Calculated properties

Ti<sub>2</sub>PbC (titanium lead carbide) (P6<sub>3</sub>/mmc, #194) was studied in r2SCAN+rVV10, harmonic, where its frequency of the lowest-lying optic mode at the Brillouin-zone centre (r²SCAN, imaginary taken as negative) equals 45 cm-1, its highest optical phonon frequency at the Gamma point calculated with r2SCAN without LO/TO splitting equals 609 cm-1, its min. cell-doubling phonon freq. (r2SCAN, imaginary as negative) equals 33 cm-1, its largest imaginary phonon frequency (r2SCAN, given as negative, 0 if none) equals 0 cm-1, its highest frequency in the r²SCAN phonon dispersion equals 609 cm-1 and its ⟨ω<sub>ph</sub>⟩ (r2SCAN) equals 290 cm-1.

Measurements on ZrGeO4 (I41/a) find a highest zone-centre phonon of 802 cm⁻¹ (powder, Raman spectroscopy). ZrGeO4 (I41/a) was studied in r2SCAN, harmonic, where its frequency of the lowest-lying optic mode at the Brillouin-zone centre (r²SCAN, imaginary taken as negative) equals 169 cm-1, its highest optical phonon frequency at the Gamma point calculated with r2SCAN without LO/TO splitting equals 794 cm-1, its min. cell-doubling phonon freq. (r2SCAN, imaginary as negative) equals 93 cm-1, its largest imaginary phonon frequency (r2SCAN, given as negative, 0 if none) equals 0 cm-1, its highest frequency in the r²SCAN phonon dispersion equals 834 cm-1 and its ⟨ω<sub>ph</sub>⟩ (r2SCAN) equals 415 cm-1.

LaIr<sub>4</sub>In<sub>6</sub> intermetallic (I-42m, #121) was studied in r2SCAN, harmonic, where its frequency of the lowest-lying optic mode at the Brillouin-zone centre (r²SCAN, imaginary taken as negative) equals 41 cm-1, its highest optical phonon frequency at the Gamma point calculated with r2SCAN without LO/TO splitting equals 229 cm-1, its min. cell-doubling phonon freq. (r2SCAN, imaginary as negative) equals -30 cm-1, its largest imaginary phonon frequency (r2SCAN, given as negative, 0 if none) equals -30 cm-1 and its highest frequency in the r²SCAN phonon dispersion equals 236 cm-1.

Tl<sub>2</sub>Ti<sub>2</sub>O<sub>5</sub> (thallium titanium oxide) (C2/m, #12) was studied in r2SCAN, harmonic, where its frequency of the lowest-lying optic mode at the Brillouin-zone centre (r²SCAN, imaginary taken as negative) equals 34 cm-1, its highest optical phonon frequency at the Gamma point calculated with r2SCAN without LO/TO splitting equals 808 cm-1, its min. cell-doubling phonon freq. (r2SCAN, imaginary as negative) equals 20 cm-1, its largest imaginary phonon frequency (r2SCAN, given as negative, 0 if none) equals 0 cm-1, its highest frequency in the r²SCAN phonon dispersion equals 875 cm-1 and its ⟨ω<sub>ph</sub>⟩ (r2SCAN) equals 299 cm-1.

Sc<sub>3</sub>Ga<sub>5</sub>O<sub>12</sub> (scandium gallium oxide) (Ia-3d, #230) was studied in r2SCAN, harmonic, where its frequency of the lowest-lying optic mode at the Brillouin-zone centre (r²SCAN, imaginary taken as negative) equals 86 cm-1, its highest optical phonon frequency at the Gamma point calculated with r2SCAN without LO/TO splitting equals 795 cm-1, its min. cell-doubling phonon freq. (r2SCAN, imaginary as negative) equals 52 cm-1, its largest imaginary phonon frequency (r2SCAN, given as negative, 0 if none) equals 0 cm-1, its highest frequency in the r²SCAN phonon dispersion equals 795 cm-1 and its ⟨ω<sub>ph</sub>⟩ (r2SCAN) equals 376 cm-1.

In experiments on AlN (F-43m), the highest zone-centre phonon is 646 cm⁻¹ (film, infrared spectroscopic ellipsometry). wurtzite AlN was studied in r2SCAN, harmonic, where its frequency of the lowest-lying optic mode at the Brillouin-zone centre (r²SCAN, imaginary taken as negative) equals 250 cm-1, its highest optical phonon frequency at the Gamma point calculated with r2SCAN without LO/TO splitting equals 740 cm-1, its min. cell-doubling phonon freq. (r2SCAN, imaginary as negative) equals 181 cm-1, its largest imaginary phonon frequency (r2SCAN, given as negative, 0 if none) equals 0 cm-1, its highest frequency in the r²SCAN phonon dispersion equals 924 cm-1 and its ⟨ω<sub>ph</sub>⟩ (r2SCAN) equals 532 cm-1.

SiBr<sub>2</sub>Cl (C2/m, #12) was studied in r2SCAN+rVV10, harmonic (remark: relaxed again to a volume 9% smaller than its try's), where its frequency of the lowest-lying optic mode at the Brillouin-zone centre (r²SCAN, imaginary taken as negative) equals 23 cm-1, its highest optical phonon frequency at the Gamma point calculated with r2SCAN without LO/TO splitting equals 589 cm-1, its min. cell-doubling phonon freq. (r2SCAN, imaginary as negative) equals 20 cm-1, its largest imaginary phonon frequency (r2SCAN, given as negative, 0 if none) equals 0 cm-1, its highest frequency in the r²SCAN phonon dispersion equals 591 cm-1 and its ⟨ω<sub>ph</sub>⟩ (r2SCAN) equals 195 cm-1.

Zr<sub>2</sub>Co<sub>3</sub>Ni<sub>4</sub> intermetallic (Fmmm, #69) was studied in r2SCAN, harmonic, where its frequency of the lowest-lying optic mode at the Brillouin-zone centre (r²SCAN, imaginary taken as negative) equals 64 cm-1, its highest optical phonon frequency at the Gamma point calculated with r2SCAN without LO/TO splitting equals 377 cm-1, its min. cell-doubling phonon freq. (r2SCAN, imaginary as negative) equals -45 cm-1, its largest imaginary phonon frequency (r2SCAN, given as negative, 0 if none) equals -45 cm-1 and its highest frequency in the r²SCAN phonon dispersion equals 377 cm-1.

Bi<sub>2</sub>MnTe<sub>4</sub> (bismuth manganese telluride) (R-3m, #166) was studied in r2SCAN+rVV10, harmonic, where its frequency of the lowest-lying optic mode at the Brillouin-zone centre (r²SCAN, imaginary taken as negative) equals 29 cm-1, its highest optical phonon frequency at the Gamma point calculated with r2SCAN without LO/TO splitting equals 157 cm-1, its min. cell-doubling phonon freq. (r2SCAN, imaginary as negative) equals 14 cm-1, its largest imaginary phonon frequency (r2SCAN, given as negative, 0 if none) equals 0 cm-1, its highest frequency in the r²SCAN phonon dispersion equals 161 cm-1 and its ⟨ω<sub>ph</sub>⟩ (r2SCAN) equals 89 cm-1.

Within r2SCAN, harmonic, Nb<sub>2</sub>Cr<sub>2</sub>C<sub>3</sub> (niobium chromium carbide) (Cmcm, #63) is found to have a frequency of the lowest-lying optic mode at the Brillouin-zone centre (r²SCAN, imaginary taken as negative) of -33 cm-1, a highest optical phonon frequency at the Gamma point calculated with r2SCAN without LO/TO splitting of 698 cm-1, a min. cell-doubling phonon freq. (r2SCAN, imaginary as negative) of -104 cm-1, a largest imaginary phonon frequency (r2SCAN, given as negative, 0 if none) of -104 cm-1 and a highest frequency in the r²SCAN phonon dispersion of 702 cm-1.

Within r2SCAN+rVV10, harmonic, MgCdTeS (P3m1) is found to have a frequency of the lowest-lying optic mode at the Brillouin-zone centre (r²SCAN, imaginary taken as negative) of 51 cm-1, a highest optical phonon frequency at the Gamma point calculated with r2SCAN without LO/TO splitting of 280 cm-1, a min. cell-doubling phonon freq. (r2SCAN, imaginary as negative) of 24 cm-1, a largest imaginary phonon frequency (r2SCAN, given as negative, 0 if none) of 0 cm-1, a highest frequency in the r²SCAN phonon dispersion of 319 cm-1 and a ⟨ω<sub>ph</sub>⟩ (r2SCAN) of 162 cm-1.

Sc3AsTe2 (R-3m) was studied in r2SCAN+rVV10, harmonic, where its frequency of the lowest-lying optic mode at the Brillouin-zone centre (r²SCAN, imaginary taken as negative) equals 102 cm-1, its highest optical phonon frequency at the Gamma point calculated with r2SCAN without LO/TO splitting equals 255 cm-1, its min. cell-doubling phonon freq. (r2SCAN, imaginary as negative) equals 55 cm-1, its largest imaginary phonon frequency (r2SCAN, given as negative, 0 if none) equals 0 cm-1, its highest frequency in the r²SCAN phonon dispersion equals 255 cm-1 and its ⟨ω<sub>ph</sub>⟩ (r2SCAN) equals 163 cm-1.

La<sub>3</sub>ZrO (lanthanum zirconium oxide) (Pm-3m, #221) was studied in r2SCAN+rVV10, harmonic, where its frequency of the lowest-lying optic mode at the Brillouin-zone centre (r²SCAN, imaginary taken as negative) equals 81 cm-1, its highest optical phonon frequency at the Gamma point calculated with r2SCAN without LO/TO splitting equals 309 cm-1, its min. cell-doubling phonon freq. (r2SCAN, imaginary as negative) equals 28 cm-1, its largest imaginary phonon frequency (r2SCAN, given as negative, 0 if none) equals 0 cm-1, its highest frequency in the r²SCAN phonon dispersion equals 362 cm-1 and its ⟨ω<sub>ph</sub>⟩ (r2SCAN) equals 140 cm-1.

When Ga2O3 (C2/m) is measured, the highest zone-centre phonon is 767.3 cm⁻¹ (beta, monoclinic, 293 K, polarized micro-Raman). monoclinic Ga<sub>2</sub>O<sub>3</sub> was studied in r2SCAN, harmonic, where its frequency of the lowest-lying optic mode at the Brillouin-zone centre (r²SCAN, imaginary taken as negative) equals 111 cm-1, its highest optical phonon frequency at the Gamma point calculated with r2SCAN without LO/TO splitting equals 761 cm-1, its min. cell-doubling phonon freq. (r2SCAN, imaginary as negative) equals 69 cm-1, its largest imaginary phonon frequency (r2SCAN, given as negative, 0 if none) equals 0 cm-1, its highest frequency in the r²SCAN phonon dispersion equals 803 cm-1 and its ⟨ω<sub>ph</sub>⟩ (r2SCAN) equals 393 cm-1.

Zr<sub>2</sub>Si (zirconium silicide) (I4/mcm, #140) was studied in r2SCAN, harmonic, where its frequency of the lowest-lying optic mode at the Brillouin-zone centre (r²SCAN, imaginary taken as negative) equals 151 cm-1, its highest optical phonon frequency at the Gamma point calculated with r2SCAN without LO/TO splitting equals 339 cm-1, its min. cell-doubling phonon freq. (r2SCAN, imaginary as negative) equals 107 cm-1, its largest imaginary phonon frequency (r2SCAN, given as negative, 0 if none) equals 0 cm-1, its highest frequency in the r²SCAN phonon dispersion equals 340 cm-1 and its ⟨ω<sub>ph</sub>⟩ (r2SCAN) equals 212 cm-1.

Within harmonic phonons (r2SCAN, with PBEsol+U's Born charges), Zn<sub>15</sub>RhO<sub>16</sub> (zinc rhodium oxide) (Cm, #8) is found to have a frequency of the lowest-lying optic mode at the Brillouin-zone centre (r²SCAN, imaginary taken as negative) of 67 cm-1, a highest optical phonon frequency at the Gamma point calculated with r2SCAN without LO/TO splitting of 552 cm-1, a min. cell-doubling phonon freq. (r2SCAN, imaginary as negative) of 54 cm-1, a largest imaginary phonon frequency (r2SCAN, given as negative, 0 if none) of 0 cm-1, a highest frequency in the r²SCAN phonon dispersion of 558 cm-1 and a ⟨ω<sub>ph</sub>⟩ (r2SCAN) of 312 cm-1.

Sc<sub>5</sub>WRu<sub>6</sub> intermetallic (Cmmm, #65) was studied in r2SCAN, harmonic, where its frequency of the lowest-lying optic mode at the Brillouin-zone centre (r²SCAN, imaginary taken as negative) equals 108 cm-1, its highest optical phonon frequency at the Gamma point calculated with r2SCAN without LO/TO splitting equals 321 cm-1, its min. cell-doubling phonon freq. (r2SCAN, imaginary as negative) equals 60 cm-1, its largest imaginary phonon frequency (r2SCAN, given as negative, 0 if none) equals 0 cm-1, its highest frequency in the r²SCAN phonon dispersion equals 324 cm-1 and its ⟨ω<sub>ph</sub>⟩ (r2SCAN) equals 191 cm-1.

Ga4Sb3N (P-43m) was studied in r2SCAN, harmonic, where its frequency of the lowest-lying optic mode at the Brillouin-zone centre (r²SCAN, imaginary taken as negative) equals 61 cm-1, its highest optical phonon frequency at the Gamma point calculated with r2SCAN without LO/TO splitting equals 412 cm-1, its min. cell-doubling phonon freq. (r2SCAN, imaginary as negative) equals -10 cm-1, its largest imaginary phonon frequency (r2SCAN, given as negative, 0 if none) equals -10 cm-1 and its highest frequency in the r²SCAN phonon dispersion equals 431 cm-1.

BaSr<sub>5</sub>O<sub>6</sub> (barium strontium oxide) (C2/m, #12) was studied in r2SCAN, harmonic, where its frequency of the lowest-lying optic mode at the Brillouin-zone centre (r²SCAN, imaginary taken as negative) equals 91 cm-1, its highest optical phonon frequency at the Gamma point calculated with r2SCAN without LO/TO splitting equals 430 cm-1, its min. cell-doubling phonon freq. (r2SCAN, imaginary as negative) equals 69 cm-1, its largest imaginary phonon frequency (r2SCAN, given as negative, 0 if none) equals 0 cm-1, its highest frequency in the r²SCAN phonon dispersion equals 463 cm-1 and its ⟨ω<sub>ph</sub>⟩ (r2SCAN) equals 210 cm-1.

Within r2SCAN, harmonic, BaCdS<sub>2</sub> (barium cadmium sulfide) (Pnma, #62) is found to have a frequency of the lowest-lying optic mode at the Brillouin-zone centre (r²SCAN, imaginary taken as negative) of 20 cm-1, a highest optical phonon frequency at the Gamma point calculated with r2SCAN without LO/TO splitting of 327 cm-1, a min. cell-doubling phonon freq. (r2SCAN, imaginary as negative) of 14 cm-1, a largest imaginary phonon frequency (r2SCAN, given as negative, 0 if none) of 0 cm-1, a highest frequency in the r²SCAN phonon dispersion of 329 cm-1 and a ⟨ω<sub>ph</sub>⟩ (r2SCAN) of 146 cm-1.

Within r2SCAN, harmonic, Sr<sub>3</sub>Al<sub>2</sub>O<sub>6</sub> (strontium aluminum oxide) (I4/mmm, #139) is found to have a frequency of the lowest-lying optic mode at the Brillouin-zone centre (r²SCAN, imaginary taken as negative) of 100 cm-1, a highest optical phonon frequency at the Gamma point calculated with r2SCAN without LO/TO splitting of 739 cm-1, a min. cell-doubling phonon freq. (r2SCAN, imaginary as negative) of 59 cm-1, a largest imaginary phonon frequency (r2SCAN, given as negative, 0 if none) of 0 cm-1, a highest frequency in the r²SCAN phonon dispersion of 767 cm-1 and a ⟨ω<sub>ph</sub>⟩ (r2SCAN) of 345 cm-1.

Ca<sub>8</sub>Mn<sub>8</sub>ZrSi<sub>7</sub>O<sub>32</sub> (Cm, #8) was studied in harmonic phonons (r2SCAN, with PBEsol+U's Born charges), where its frequency of the lowest-lying optic mode at the Brillouin-zone centre (r²SCAN, imaginary taken as negative) equals 67 cm-1, its highest optical phonon frequency at the Gamma point calculated with r2SCAN without LO/TO splitting equals 963 cm-1, its min. cell-doubling phonon freq. (r2SCAN, imaginary as negative) equals 46 cm-1, its largest imaginary phonon frequency (r2SCAN, given as negative, 0 if none) equals 0 cm-1, its highest frequency in the r²SCAN phonon dispersion equals 1003 cm-1 and its ⟨ω<sub>ph</sub>⟩ (r2SCAN) equals 392 cm-1.

Within r2SCAN, harmonic, PdCd<sub>7</sub>Si<sub>8</sub>As<sub>4</sub>P<sub>12</sub> (P1, #1) is found to have a frequency of the lowest-lying optic mode at the Brillouin-zone centre (r²SCAN, imaginary taken as negative) of 51 cm-1, a highest optical phonon frequency at the Gamma point calculated with r2SCAN without LO/TO splitting of 490 cm-1, a min. cell-doubling phonon freq. (r2SCAN, imaginary as negative) of 44 cm-1, a largest imaginary phonon frequency (r2SCAN, given as negative, 0 if none) of 0 cm-1, a highest frequency in the r²SCAN phonon dispersion of 494 cm-1 and a ⟨ω<sub>ph</sub>⟩ (r2SCAN) of 246 cm-1.

Sc2GeO2 (I4/mmm) was studied in r2SCAN+rVV10, harmonic, where its frequency of the lowest-lying optic mode at the Brillouin-zone centre (r²SCAN, imaginary taken as negative) equals 68 cm-1, its highest optical phonon frequency at the Gamma point calculated with r2SCAN without LO/TO splitting equals 651 cm-1, its min. cell-doubling phonon freq. (r2SCAN, imaginary as negative) equals -91 cm-1, its largest imaginary phonon frequency (r2SCAN, given as negative, 0 if none) equals -91 cm-1 and its highest frequency in the r²SCAN phonon dispersion equals 721 cm-1.

Within r2SCAN, harmonic, La2B4O9 (P-1) is found to have a frequency of the lowest-lying optic mode at the Brillouin-zone centre (r²SCAN, imaginary taken as negative) of 103 cm-1, a highest optical phonon frequency at the Gamma point calculated with r2SCAN without LO/TO splitting of 1347 cm-1, a min. cell-doubling phonon freq. (r2SCAN, imaginary as negative) of 73 cm-1, a largest imaginary phonon frequency (r2SCAN, given as negative, 0 if none) of 0 cm-1, a highest frequency in the r²SCAN phonon dispersion of 1402 cm-1 and a ⟨ω<sub>ph</sub>⟩ (r2SCAN) of 565 cm-1.

Li2BaS2 (I4/mmm) was studied in r2SCAN+rVV10, harmonic, where its frequency of the lowest-lying optic mode at the Brillouin-zone centre (r²SCAN, imaginary taken as negative) equals 93 cm-1, its highest optical phonon frequency at the Gamma point calculated with r2SCAN without LO/TO splitting equals 437 cm-1, its min. cell-doubling phonon freq. (r2SCAN, imaginary as negative) equals 44 cm-1, its largest imaginary phonon frequency (r2SCAN, given as negative, 0 if none) equals 0 cm-1, its highest frequency in the r²SCAN phonon dispersion equals 485 cm-1 and its ⟨ω<sub>ph</sub>⟩ (r2SCAN) equals 245 cm-1.

Ca<sub>3</sub>CrZr<sub>4</sub>(AsO<sub>4</sub>)<sub>8</sub> (I-42m, #121) (element: Cr) was studied in harmonic phonons (r2SCAN, with PBEsol+U's Born charges), where its frequency of the lowest-lying optic mode at the Brillouin-zone centre (r²SCAN, imaginary taken as negative) equals 56 cm-1, its highest optical phonon frequency at the Gamma point calculated with r2SCAN without LO/TO splitting equals 940 cm-1, its min. cell-doubling phonon freq. (r2SCAN, imaginary as negative) equals 53 cm-1, its largest imaginary phonon frequency (r2SCAN, given as negative, 0 if none) equals 0 cm-1, its highest frequency in the r²SCAN phonon dispersion equals 957 cm-1 and its ⟨ω<sub>ph</sub>⟩ (r2SCAN) equals 403 cm-1.

Within r2SCAN+rVV10, harmonic, Sc<sub>2</sub>BiO (scandium bismuth oxide) (P4/nmm, #129) is found to have a frequency of the lowest-lying optic mode at the Brillouin-zone centre (r²SCAN, imaginary taken as negative) of 55 cm-1, a highest optical phonon frequency at the Gamma point calculated with r2SCAN without LO/TO splitting of 429 cm-1, a min. cell-doubling phonon freq. (r2SCAN, imaginary as negative) of 32 cm-1, a largest imaginary phonon frequency (r2SCAN, given as negative, 0 if none) of 0 cm-1, a highest frequency in the r²SCAN phonon dispersion of 430 cm-1 and a ⟨ω<sub>ph</sub>⟩ (r2SCAN) of 220 cm-1.

A15 Nb<sub>3</sub>Ga was studied in r2SCAN, harmonic, where its frequency of the lowest-lying optic mode at the Brillouin-zone centre (r²SCAN, imaginary taken as negative) equals -55 cm-1, its highest optical phonon frequency at the Gamma point calculated with r2SCAN without LO/TO splitting equals 200 cm-1, its min. cell-doubling phonon freq. (r2SCAN, imaginary as negative) equals 26 cm-1, its largest imaginary phonon frequency (r2SCAN, given as negative, 0 if none) equals -55 cm-1 and its highest frequency in the r²SCAN phonon dispersion equals 207 cm-1.

Within r2SCAN, harmonic, Pb<sub>5</sub>Zr<sub>2</sub>Ti<sub>3</sub>O<sub>15</sub> (lead zirconium titanium oxide) (Pmm2, #25) is found to have a frequency of the lowest-lying optic mode at the Brillouin-zone centre (r²SCAN, imaginary taken as negative) of 15 cm-1, a highest optical phonon frequency at the Gamma point calculated with r2SCAN without LO/TO splitting of 736 cm-1, a min. cell-doubling phonon freq. (r2SCAN, imaginary as negative) of -42 cm-1, a largest imaginary phonon frequency (r2SCAN, given as negative, 0 if none) of -42 cm-1 and a highest frequency in the r²SCAN phonon dispersion of 866 cm-1.

SrGdBi intermetallic (I4/mmm, #139) was studied in r2SCAN+rVV10, harmonic, where its frequency of the lowest-lying optic mode at the Brillouin-zone centre (r²SCAN, imaginary taken as negative) equals 52 cm-1, its highest optical phonon frequency at the Gamma point calculated with r2SCAN without LO/TO splitting equals 121 cm-1, its min. cell-doubling phonon freq. (r2SCAN, imaginary as negative) equals -19 cm-1, its largest imaginary phonon frequency (r2SCAN, given as negative, 0 if none) equals -19 cm-1 and its highest frequency in the r²SCAN phonon dispersion equals 124 cm-1.

L12 ScPt3 (Pm-3m) was studied in r2SCAN, harmonic, where its frequency of the lowest-lying optic mode at the Brillouin-zone centre (r²SCAN, imaginary taken as negative) equals 120 cm-1, its highest optical phonon frequency at the Gamma point calculated with r2SCAN without LO/TO splitting equals 227 cm-1, its min. cell-doubling phonon freq. (r2SCAN, imaginary as negative) equals 87 cm-1, its largest imaginary phonon frequency (r2SCAN, given as negative, 0 if none) equals 0 cm-1, its highest frequency in the r²SCAN phonon dispersion equals 267 cm-1 and its ⟨ω<sub>ph</sub>⟩ (r2SCAN) equals 147 cm-1.